{"formula": "cubic zirconium oxide", "case": "under 10 GPa", "xc": "GW (G0W0@LDA)", "calculated smallest direct gap [eV]": 5.397, "experimental value": "ZrO2 (monoclinic, P21/c) at ambient pressure: smallest direct gap = 5.3 eV (electron energy loss spectroscopy)"}
{"formula": "AlB5N6", "sg": "P-62m", "case": "-1.5% uniaxial strain along [1-100]", "xc": "rev-vdW-DF2", "hole conductivity effective mass (directional harmonic mean) [m_e]": 1.034, "elastic strain energy [meV/atom]": 4.559, "tension-positive uniaxial stress [GPa]": -10.13}
{"formula": "zinc-blende cadmium(II) sulfide", "sg": "F4̄3m", "case": "under uniaxial strain of +2% in the [111] direction", "xc": "SevenNet-l3i5 (machine-learned potential)", "mean atomic volume [Å³/atom]": 26.4, "experimental value": "unstrained CdS (F-43m): volume = 24.81 Å³/atom (diffraction)"}
{"formula": "Ga₄TeSe₂S", "sg": "R3m", "xc": "PBE+D3(BJ)", "me* [m_e]": 0.11}
{"formula": "SbP4TaO10", "sg": "Pc", "case": "-0.5% biaxial strain in the (010) plane", "xc": "HSE06+D3(BJ)", "calculated smallest direct gap [eV]": 2.672}
{"formula": "BaSrZrHfO₆", "sg": "Pmmm", "xc": "SevenNet-0 (machine-learned potential)", "mean atomic volume [Å³/atom]": 14.8}
{"formula": "Ru₂Ga", "sg": "Cmmm", "xc": "LAK", "density of states N(E) averaged over approximately EF ± 0.4 eV [states/eV per atom]": 0.955}
{"formula": "Pb₃Mo₂O₇", "sg": "I4/mmm", "xc": "MACE-MPA-0 (machine-learned potential)", "mean atomic volume [Å³/atom]": 14.7}
{"formula": "Ge₂HfZrO₆", "sg": "P4/mmm", "case": "under 10 GPa", "xc": "DFT-PBEsol", "lattice parameter a [Å]": 5.658, "unit cell dimension c [Å]": 4.001, "D_calc [g cm⁻³]": 6.624, "mean NN distance [Å]": 2.162, "mean Ge-site bond distance (CN = 12) [Å]": 2.829}
{"formula": "ordered AlP₀.₅As₀.₅", "sg": "R3m", "case": "(112̄0) plane strained biaxially by +2.25%, remaining dimensions unchanged", "xc": "DFT-PBEsol", "elastic strain energy [meV/atom]": 12.29, "average in-plane normal stress (+ tensile, − compressive) [GPa]": 3.924}
{"formula": "PbGe₂S₃", "sg": "P3̄m1", "xc": "DFT-PBE", "D_calc [g cm⁻³]": 5.576, "mean NN distance [Å]": 2.779, "lattice parameter a [Å]": 3.964, "unit cell dimension c [Å]": 9.818, "mean S-site bond distance (CN = 6) [Å]": 2.817}
{"formula": "SbTaBi₂I₂", "sg": "P6̄m2", "xc": "rev-vdW-DF2", "remark": "doubtful: it includes the strain energy of another functional's geometry", "formation enthalpy [eV atom⁻¹]": 0.14}